Computed values

Q: What does r2SCAN meta-GGA give for TaW3Ru2 [#65]?
A: The ρ is 16.70 g/cc, the avg. NN distance r_NN is 2.663 Å, the a-axis lattice constant is 3.188 Å, the b-axis lattice constant is 4.517 Å, the c lattice constant is 12.90 Å and the avg. NN distance at the Ru site (14 neighbors) is 2.888 Å.

Q: What does r2SCAN meta-GGA give for CuTaSn [#194]?
A: The ρ is 11.95 g/cc, the avg. NN distance r_NN is 2.691 Å, the a-axis lattice constant is 4.511 Å, the c lattice constant is 5.725 Å and the avg. NN distance at the Ta site (14 neighbors) is 2.956 Å.

Task: estimate the r2SCAN meta-GGA result for Rb2MnBr4 [#139] (remark: not the ground state).
Answer: ρ 3.731 g/cc, avg. NN distance r_NN 2.892 Å, a-axis lattice constant 5.345 Å, c lattice constant 17.00 Å and avg. NN distance at the Mn site (6 neighbors) 2.676 Å

Task: estimate the r2SCAN meta-GGA result for KSr2Nb3O10 [#123].
Answer: ρ 4.638 g/cc, avg. NN distance r_NN 2.077 Å, a-axis lattice constant 3.926 Å, c lattice constant 15.17 Å and avg. NN distance at the K site (8 neighbors) 3.129 Å

Q: What does r2SCAN meta-GGA give for MgAuGaSe3 [#8]?
A: The ρ is 5.791 g/cc, the avg. NN distance r_NN is 2.442 Å, the a-axis lattice constant is 13.62 Å, the b-axis lattice constant is 4.107 Å, the c lattice constant is 6.027 Å and the conventional unit cell angle β is 116.1 °.

Q: What does r2SCAN meta-GGA give for Ti4AsSbBi2 [#10]?
A: The ρ is 7.792 g/cc, the avg. NN distance r_NN is 2.644 Å, the a-axis lattice constant is 6.826 Å, the b-axis lattice constant is 3.862 Å, the c lattice constant is 6.901 Å and the conventional unit cell angle β is 109.2 °.

As measured, CdZr (P4/nmm) has a = 3.124, c = 8.75 Å (B11).
Q: What does r2SCAN meta-GGA give for CdZr [#129]?
A: The ρ is 7.743 g/cc, the avg. NN distance r_NN is 3.088 Å, the a-axis lattice constant is 3.153 Å, the c lattice constant is 8.783 Å and the avg. NN distance at the Cd site (12 neighbors) is 3.111 Å.

Q: What does HSE06 hybrid DFT give for NaRbK2OI2 [#107]?
A: The ρ is 3.087 g/cc, the avg. NN distance r_NN is 2.800 Å, the a-axis lattice constant is 5.345 Å, the c lattice constant is 17.19 Å and the avg. 1NN shell distance (Na site) is 2.206 Å.

Q: What does HSE06 hybrid DFT give for Ca6SnSe2S6 [#225]?
A: The ρ is 3.104 g/cc, the avg. NN distance r_NN is 2.745 Å, the a-axis lattice constant is 11.49 Å and the avg. NN distance at the Sn site (6 neighbors) is 2.598 Å.

Task: estimate the r2SCAN meta-GGA result for TiMnIrSn [#216].
Answer: ρ 11.56 g/cc, avg. NN distance r_NN 2.682 Å, a-axis lattice constant 6.195 Å and avg. NN distance at the Ir site (8 neighbors) 2.682 Å

Q: What does r2SCAN meta-GGA give for BeHg2Zn2Se5 [#119]?
A: The ρ is 6.481 g/cc, the avg. NN distance r_NN is 2.449 Å, the a-axis lattice constant is 4.028 Å, the c lattice constant is 29.56 Å and the avg. NN distance at the Be site (4 neighbors) is 2.312 Å.

Q: What does r2SCAN meta-GGA give for Sc3ZnGa2 [#123]?
A: The ρ is 5.069 g/cc, the avg. NN distance r_NN is 2.880 Å, the a-axis lattice constant is 3.317 Å, the c lattice constant is 10.12 Å and the avg. NN distance at the Zn site (8 neighbors) is 2.868 Å.

Q: What does r2SCAN meta-GGA give for Mg6TlGaN [F-43m]?
A: The ρ is 4.354 g/cc, the avg. NN distance r_NN is 2.346 Å, the a-axis lattice constant is 8.715 Å, the mean separation ⟨d⟩ between thallium and its 12 closest neighbors is 3.082 Å and the mean separation ⟨d⟩ between gallium and its 12 closest neighbors is 3.082 Å.

Q: What does r2SCAN meta-GGA give for Y3Lu3Ru4In2 [#139]?
A: The ρ is 9.314 g/cc, the avg. NN distance r_NN is 2.944 Å, the a-axis lattice constant is 4.835 Å, the c lattice constant is 21.74 Å, the mean separation ⟨d⟩ between yttrium and its 13 closest neighbors is 3.161 Å and the mean separation ⟨d⟩ between lutetium and its 13 closest neighbors is 3.163 Å.

Task: estimate the r2SCAN meta-GGA result for V3CrW2 [Amm2].
Answer: ρ 11.54 g/cc, avg. NN distance r_NN 2.587 Å, a-axis lattice constant 4.260 Å, b-axis lattice constant 4.278 Å, c lattice constant 9.041 Å and mean separation ⟨d⟩ between vanadium and its 8 closest neighbors 2.608 Å

Q: What does r2SCAN meta-GGA give for Ag2Au [#139]?
A: The ρ is 13.18 g/cc, the avg. NN distance r_NN is 2.899 Å, the a-axis lattice constant is 2.900 Å, the c lattice constant is 12.37 Å and the avg. NN distance at the Ag site (12 neighbors) is 2.904 Å.

Q: What does r2SCAN meta-GGA give for NiSbAs [#14]?
A: The ρ is 7.597 g/cc, the avg. NN distance r_NN is 2.420 Å, the a-axis lattice constant is 6.201 Å, the b-axis lattice constant is 6.052 Å, the c lattice constant is 6.217 Å and the conventional unit cell angle β is 106.9 °.

When KH2N (P21/m) is measured, the density is 1.62 g/cm³ and a = 4.586, b = 3.904, c = 6.223 Å (on the paper's own axes).
Task: estimate the r2SCAN meta-GGA result for KH2N [#11].
Answer: ρ 1.746 g/cc, avg. NN distance r_NN 1.454 Å, a-axis lattice constant 4.550 Å, b-axis lattice constant 3.753 Å, c lattice constant 6.170 Å and conventional unit cell angle β 95.81 °

Task: estimate the HSE06 hybrid DFT result for Rb3In2I5 [#12].
Answer: ρ 3.848 g/cc, avg. NN distance r_NN 3.595 Å, a-axis lattice constant 17.07 Å, b-axis lattice constant 5.158 Å, c lattice constant 12.60 Å and conventional unit cell angle β 119.3 °

Q: What does r2SCAN meta-GGA give for In2Al4N5P [#156]?
A: The ρ is 4.504 g/cc, the avg. NN distance r_NN is 1.952 Å, the a-axis lattice constant is 3.357 Å, the c lattice constant is 16.57 Å and the avg. 1NN shell distance (In site) is 2.122 Å.

Task: estimate the r2SCAN meta-GGA result for MoRu3 [#139].
Answer: ρ 11.80 g/cc, avg. NN distance r_NN 2.699 Å, a-axis lattice constant 3.817 Å, c lattice constant 7.707 Å and avg. NN distance at the Mo site (12 neighbors) 2.708 Å

Task: estimate the r2SCAN meta-GGA result for InGa3AlN5 [#44].
Answer: ρ 5.858 g/cc, avg. NN distance r_NN 1.957 Å, a-axis lattice constant 3.226 Å, b-axis lattice constant 3.226 Å, c lattice constant 22.94 Å and avg. NN distance at the N site (4 neighbors) 1.982 Å

Task: estimate the HSE06 hybrid DFT result for CsInS2 [#119].
Answer: ρ 4.363 g/cc, avg. NN distance r_NN 2.769 Å, a-axis lattice constant 3.991 Å, c lattice constant 14.90 Å and avg. NN distance at the S site (2 neighbors) 2.492 Å

Q: What does r2SCAN meta-GGA give for YNiGe [#129]?
A: The ρ is 6.629 g/cc, the avg. NN distance r_NN is 2.589 Å, the a-axis lattice constant is 4.143 Å, the c lattice constant is 6.428 Å and the avg. NN distance at the Y site (10 neighbors) is 2.989 Å.

Q: What does r2SCAN meta-GGA give for Ca2AgSn [#123]?
A: The ρ is 4.815 g/cc, the avg. NN distance r_NN is 3.226 Å, the a-axis lattice constant is 3.633 Å, the c lattice constant is 8.016 Å and the avg. NN distance at the Ag site (8 neighbors) is 3.193 Å.

Q: What does r2SCAN meta-GGA give for L12 MnNi3 (+2% uniaxial strain parallel to [001])?
A: The ρ is 8.535 g/cc, the avg. NN distance r_NN is 2.492 Å, the shortest Ni nearest-neighbour distance is 2.492 Å, the longest center-to-vertex distance in the Ni coordination polyhedron is 2.526 Å and the average strain perpendicular to the loading direction is -0.672 %.

Task: estimate the r2SCAN meta-GGA result for Fe2InPb [#44].
Answer: ρ 9.280 g/cc, avg. NN distance r_NN 2.704 Å, a-axis lattice constant 5.381 Å, b-axis lattice constant 9.276 Å, c lattice constant 9.329 Å and mean separation ⟨d⟩ between indium and its 6 closest neighbors 2.787 Å

Task: estimate the r2SCAN meta-GGA result for Ta3TiV2N6 [#174].
Answer: ρ 10.29 g/cc, avg. NN distance r_NN 2.039 Å, a-axis lattice constant 5.082 Å, c lattice constant 5.602 Å and avg. NN distance at the Ti site (6 neighbors) 2.113 Å

Q: What does DFT (PBEsol) give for SrPbHf2S4O2 [#44]?
A: The ρ is 6.686 g/cc, the avg. NN distance r_NN is 2.321 Å, the a-axis lattice constant is 7.223 Å, the b-axis lattice constant is 7.859 Å, the c lattice constant is 7.107 Å and the mean separation ⟨d⟩ between oxygen and its 2 closest neighbors is 2.010 Å.

Q: What does DFT (PBEsol) give for Al3N2As [#119]?
A: The ρ is 3.718 g/cc, the avg. NN distance r_NN is 2.019 Å, the a-axis lattice constant is 3.412 Å, the c lattice constant is 14.11 Å and the avg. 1NN shell distance (Al site) is 1.954 Å.

Q: What does r2SCAN meta-GGA give for CaLuNi2As2 [#164]?
A: The ρ is 7.324 g/cc, the avg. NN distance r_NN is 2.540 Å, the a-axis lattice constant is 3.987 Å, the c lattice constant is 7.941 Å and the avg. NN distance at the Lu site (12 neighbors) is 2.962 Å.

Q: What does HSE06 hybrid DFT give for KNaZn2P2 [#99]?
A: The ρ is 3.284 g/cc, the avg. NN distance r_NN is 2.707 Å, the a-axis lattice constant is 4.112 Å, the c lattice constant is 7.620 Å and the avg. NN distance at the K site (9 neighbors) is 3.346 Å.